{"formula": "CaCuAsF", "sg": "P4/nmm, #129", "case": "-1% uniaxial strain along [100]", "xc": "PET-OMat-S (machine-learned potential)", "energy relative to the unstrained structure [meV per atom]": 0.467, "uniaxial tensile stress (negative in compression) [GPa]": -0.875}
{"formula": "Ta4TiVFe2", "sg": "P4/mmm, #123", "xc": "rMS-RPBEl", "remark": "doubtful: it includes the strain energy of another functional's geometry", "E_f [eV/atom]": -0.08}
{"formula": "Nb2Co", "sg": "I4/mcm", "xc": "PBEsol", "atomic volume [A^3/atom]": 15.0}
{"formula": "SrHg2InBi", "sg": "C2/m, #12", "case": "+2% biaxial strain in the (010) plane, other dimensions held", "xc": "BEEF-vdW", "energy relative to the unstrained structure [meV per atom]": 4.258, "avg. in-plane stress (+ = tension) [GPa]": 1.025}
{"formula": "ordered Sn0.5Si0.5N", "sg": "Ima2, #46", "case": "at 5 GPa", "xc": "GW (G0W0@r2SCAN)", "computed bandgap [eV]": 0.92}
{"formula": "Ti6Fe5Al", "sg": "Immm, #71", "case": "at 12 GPa", "xc": "rSCAN", "electronic density of states near the Fermi level (within about 0.4 eV) [states/eV per atom]": 0.667}
{"formula": "In6GaN7", "sg": "R3, #146", "case": "-1.2% uniaxial strain along [1-100]", "xc": "PBEsol", "energy relative to the unstrained structure [meV per atom]": 1.084, "uniaxial tensile stress (negative in compression) [GPa]": -1.884}
{"formula": "TlNiAlF6", "sg": "P312, #149", "case": "+1.2% biaxial strain in the (0001) plane", "xc": "HSE06", "atomic volume [A^3/atom]": 16.0}
{"formula": "PtIn2SnO6", "sg": "R3", "xc": "PBEsol", "E_f [eV/atom]": -1.17}
{"formula": "TiSi2-type titanium digermanide", "case": "+0.5% biaxial strain in the (010) plane", "lab value": "TiGe2 (Fddd): a = 8.618, b = 5.037, c = 8.796 Å (powder XRD, on the paper's own axes); unstrained TiGe2 (TiSi2 type, Fddd): density = 6.69 g/cm³ (X-ray)", "xc": "r²SCAN", "lattice parameter a [angstrom]": 5.071, "lattice parameter b [angstrom]": 8.613, "cell length c [angstrom]": 8.776, "mass per unit volume [g/cm3]": 6.694, "mean nearest-neighbor separation [angstrom]": 2.628, "shortest Ge nearest-neighbour distance [angstrom]": 2.628}
{"formula": "silica (SiO2)", "sg": "P6_322, #182", "case": "-2.4% uniaxial strain along [0001]", "lab value": "unstrained SiO2 (amorphous, fused silica): band gap = 8.7 eV", "xc": "RS-DDH", "computed bandgap [eV]": 9.91}
{"formula": "HfAu4", "sg": "I4/m, #87", "case": "on the lattice of TiAu4", "xc": "LDA", "electronic density of states near the Fermi level (within about 0.2 eV) [states/eV per atom]": 0.267}
{"formula": "Pb2SSe", "sg": "Pmn21", "xc": "PET-OMat-S (machine-learned potential)", "E_f [eV/atom]": -0.55}
{"formula": "yttrium platinum borocarbide (YPt2B2C)", "sg": "I4/mmm, #139", "case": "-1% uniaxial strain along [001]", "xc": "HISS+SOC", "electronic density of states near the Fermi level (within about 0.2 eV) [states/eV per atom]": 0.247}
{"formula": "C10H8N6", "sg": "P2_1/c, #14", "case": "+3.38% shear strain between [100] and [010]", "xc": "rVV10", "energy relative to the unstrained structure [meV per atom]": 0.276, "shearing stress [GPa]": 0.275}
{"formula": "tetradymite-type Bi2Te2Se", "case": "+0.75% uniaxial strain along [1-100]", "lab value": "unstrained Bi2Te2Se (R-3m): band gap = 0.29 eV (maximum of Bi2Te3-Bi2Se3 solid solutions, near this composition)", "xc": "HSE06+D3", "computed bandgap [eV]": 0.61}